According to GGA-PBEsol, BaY2CuO5 (Immm) has a volume per atom of 13 Å³/atom. Experimentally, BaY2CuO5 (Pnma) has a volume of 13.65 Å³/atom (diffraction). According to RPBE, BaIrO3 (Pm-3m) (remark: doubtful) has a net magnetic moment μ of 0.2 μB/atom. Measurements on BaIrO3 (C2/m) find a net moment of 0.006 μB/atom (a weak ferromagnet's, saturated only at 20 T, at 5 K). According to PET-OMAD-S+D3(BJ) (machine-learned potential), ordered W0.25Mo0.75S2 (Cm) (-1% axial strain in the [010] direction) has a volume per atom of 16 Å³/atom. At the GGA-PBEsol level, PtCoSi (F-43m) (remark: without LO-TO splitting) shows a top zone-centre optical mode of 388 1/cm. According to GGA-PBE, ordered Mg0.5Zn0.5O (P4/mmm) (+1% axial strain in the [100] direction) has an energy difference ΔE with respect to the unstrained lattice of 0.713 meV atom⁻¹ and a uniaxial stress (tension positive) of 2.221 GPa. According to GGA-PBEsol, the rubidium gold selenide RbAuSe (Cmcm) (strained +1.5% in shear between [001] and [010]) (remark: doubtful: it relaxed to a cell whose proportions differ from the given one's by over 8%) has an energy difference ΔE with respect to the unstrained lattice of 0.382 meV atom⁻¹ and a shear stress σ_s of 0.262 GPa. According to GGA-PBE, the tantalum tungsten carbide TaWC2 (R-3m) has a density of states N(E) averaged over approximately E_F ± 0.2 eV of 0.368 states/eV per atom and a mean carrier speed at the Fermi energy of 7.544 10⁵ m/s. At the GGA-PBE level, magnesium metagermanate (C2/m) shows a minimum first-shell distance around Ge of 1.732 Å and a distance from germanium to the furthest atom in its first coordination sphere of 1.841 Å. According to GGA-PBE, TiNbSi4 (F222) (-1.6% uniaxial strain along [100]) has a density of states N(E) averaged over approximately E_F ± 0.2 eV of 0.273 states/eV per atom, an energy difference ΔE with respect to the unstrained lattice of 3.982 meV atom⁻¹ and a uniaxial stress (tension positive) of -5.654 GPa. At the SevenNet-l3i5+D3(BJ) (machine-learned potential) level, rutile-type silica (at 9 GPa) shows a volume per atom of 8 Å³/atom. As measured, SiO2 (P42/mnm) at ambient pressure has a volume of 7.76 Å³/atom (diffraction). At the PBE+D3 level, the calcium gallium tin hydride CaGaSnH (P3m1) (remark: without LO-TO splitting) shows a top zone-centre optical mode of 1269 1/cm. At the PBEsol+U level, the copper indium aluminum oxide Cu2InAlO4 (P2/m) ((001) biaxial strain, ε = -0.8%) shows a calculated minimum vertical band gap of 1.195 eV. According to r²SCAN, a freestanding sheet of HfTiS2Se2 (ε_xx = +1.5%, other strain components zero, x ∥ shortest lattice vector) has a calculated energy band gap of 0.5 eV. According to GGA-PBEsol, In3Al3P2As4 (Cm) has a formation enthalpy of -0.3 eV/atom. According to PW91, a freestanding sheet of gold(I) iodide (remark: doubtful) has a conduction-band effective mass of 1.56 mₑ. At the r²SCAN level, the lead mercury sulfide PbHgS2 (P-4m2) (remark: doubtful) shows a harmonic mean of the directional hole effective masses of 1.006 mₑ.